Computed values

crystal  symmetry  system  experiment  theory  remark  formation energy [eV/atom]
dimagnesium silicide (Mg₂Si)  P6̄2m, hexagonal  -  Mg2Si (Fm-3m): formation enthalpy -67 kJ/mol  rev-vdW-DF2  doubtful: it includes the strain energy of another functional's geometry  -0.12
D019 WIr₃  -  -  -  r2SCAN+rVV10  -  -0.36
Ti2VGe2  P4/mbm  -  -  r²SCAN  -  -0.61
Al2 Ga3 P2 Sb3  R3m, rhombohedral  -  -  vdW-DF2  doubtful: it includes the strain energy of another functional's geometry  -0.26
Ni1 Ru1 W2  I4/mmm, tetragonal  -  -  MACE-MPA-0 (machine-learned potential)  -  0.00
Al1 Cr1 Fe1 W1  F4̄3m, cubic  -  -  PET-OMat-S (machine-learned potential)  -  -0.10
Hf1 N2 Se1 Ti1  C2/m, monoclinic  -  -  r²SCAN  -  -1.68
PdP2S6  C2  sheet, 1 layer  -  rev-vdW-DF2  doubtful: it includes the strain energy of another functional's geometry  -0.22
La3NTeSe  P21/m  -  -  optB88-vdW  doubtful: it includes the strain energy of another functional's geometry  -1.66
Hf1 S2 Se2 Ta1  Cm, monoclinic  2D slab, 1-layer slab  -  PET-MAD-S 1.6 (machine-learned potential)  doubtful: it includes the strain energy of another functional's geometry  -1.34
HfSn2S3Se3  R3  sheet, 1 layer  -  LDA  doubtful: it includes the strain energy of another functional's geometry  -0.67
Au1 Cu3 In8  P422, tetragonal  -  -  PET-MAD-S 1.6 (machine-learned potential)  -  -0.05
Fe1 Ga4 Mn4 Ni4 Ru3  P4̄3m, cubic  -  -  r²SCAN  -  -0.30
Pb10Mg2Te5Se6S  I4mm  -  -  r²SCAN  -  -0.65
Ba2 N3 P1  P1̄, triclinic  -  -  r²SCAN  -  -1.11
N4 Nb4 Ta1 V3 Zr4  I4mm, tetragonal  -  -  SevenNet-l3i5 (machine-learned potential)  -  -0.78